With revPBE, we obtain for ordered TiSi₀.₇₅Ge₀.₂₅ (space group No. 10) ((001) plane strained biaxially by +1.2%) a volume of 15.6 Å³ per atom.
With PBEsol, we obtain for Ru₃Co (space group No. 166) (remark: doubtful) a density of states within about 0.2 eV of the Fermi level of 1.218 states/eV per atom and a largest spin moment on one atom of 1.204 μB.
With r2SCAN+D3(BJ), we obtain for Ag₂ZnSiSe₄ (space group No. 5) (atomic ordering with C2 symmetry) (remark: doubtful: it includes the strain energy of another functional's geometry) an energy relative to the I-4 order of 96.92 meV/atom.
Calculations on gamma-Si₃N₄ with rSCAN yield a calculated band gap of 4.08 eV. When Si3N4 (Fd-3m) is measured, the band gap is 5.05 eV.
Calculations on YAlO3 (space group R-3c) with GW (G0W0@PBE) yield a calculated band gap of 7.15 eV.
With vdW-DF-cx, we obtain for Hg₂ZnS₂Se (space group No. 44) a formation energy of -0.43 eV per atom.
Calculations on CoPtCu₂ (space group No. 99) with EAM (force field) yield a lowest optical phonon at the zone centre (negative if imaginary) of 100.5 cm⁻¹.
With PBEsol, we obtain for ZrMoN₂ (space group No. 187) a volume of 10.7 Å³ per atom.
With PBE, we obtain for Li₂AgAl (space group No. 216) a density of states within about 0.2 eV of the Fermi level of 0.327 states/eV per atom and a mean Fermi velocity of 9.894 10⁵ m/s.
Calculations on RuRh (space group No. 5) ((010) plane strained biaxially by -0.5%) with r2SCAN yield a lattice constant a of 8.085 Å, a lattice constant b of 4.707 Å, a lattice constant c of 5.045 Å, a density of 12.50 g/cm³, a mean distance to the nearest neighbour of 2.637 Å and a shortest distance from Ru to its first shell of neighbours of 2.634 Å.
With PBEsol, we obtain for Cd₃SeTe₂ (space group No. 156) a formation energy of -0.42 eV per atom.
With PBE, we obtain for ordered In₀.₇₅Ga₀.₂₅ (space group No. 65) a density of states within about 0.2 eV of the Fermi level of 0.401 states/eV per atom.
With GFN1-xTB (tight binding), we obtain for Mo4S6SeTe (space group P3m1) (remark: doubtful: it relaxed to a cell whose proportions differ from the given one's by over 8%) a bulk modulus of 55 GPa.
Calculations on NiGa₂S₂Se₂ (space group No. 5) with PBEsol yield a density of 4.749 g/cm³, a mean distance to the nearest neighbour of 2.268 Å, a lattice constant a of 7.515 Å, a lattice constant b of 10.38 Å, a lattice constant c of 5.256 Å and a β of the conventional cell of 134.2 °.
Calculations on ordered Ge₀.₁₂₅Si₀.₈₇₅ (space group No. 215) ((001) plane strained biaxially by -1.2%) with GW (G0W0@PBE) yield a calculated smallest direct gap of 0.778 eV.
Calculations on SbAlSe₂Te (space group No. 160) with r2SCAN (remark: doubtful: it includes the strain energy of another functional's geometry) yield a formation energy of -0.41 eV per atom.
Calculations on ordered Ge₀.₃₇₅Si₀.₆₂₅ (space group No. 38) ((100) plane strained biaxially by -1%) with PBEsol yield a lattice constant a of 3.924 Å, a lattice constant b of 7.720 Å, a lattice constant c of 10.90 Å, a density of 3.603 g/cm³, a mean distance to the nearest neighbour of 2.358 Å and a shortest distance from Ge to its first shell of neighbours of 2.377 Å.
Calculations on Sc₂InN₃ (space group No. 71) with PBEsol yield a static dielectric constant of 43.7.
With HSE06@PBE, we obtain for Sn₂CSiO₈ (space group No. 5) ((100) plane strained biaxially by +1%) a calculated smallest direct gap of 4.260 eV.
Calculations on YbZn2Sb2 (space group P-3m1) with PBEsol yield a density of states within about 0.2 eV of the Fermi level of 0.066 states/eV per atom, an elastic constant C11 of 94.03 GPa, an elastic constant C12 of 44.66 GPa, an elastic constant C13 of 30.40 GPa, an elastic constant C33 of 78.90 GPa and an elastic constant C44 of -3.33 GPa.
With MACE-MPA-0 (machine-learned potential), we obtain for Hf₂N₂O (space group No. 11) a formation energy of -2.26 eV per atom.
With HSE06@PBE, we obtain for BaAl₂HfO₆ (space group No. 155) a calculated smallest direct gap of 4.947 eV.
With r2SCAN, we obtain for ordered Mg₀.₅Cd₀.₅SnO₃ (space group No. 146) (+4.5% uniaxial deformation along [0001]) a lattice constant a of 5.348 Å, a lattice constant c of 15.08 Å, a density of 6.270 g/cm³, a mean distance to the nearest neighbour of 2.076 Å, a shortest distance from O to its first shell of neighbours of 2.046 Å and a longest distance from O to its first shell of neighbours of 2.259 Å.
With optB88-vdW, we obtain for TiNbAlC (space group No. 164) a volume of 14.4 Å³ per atom.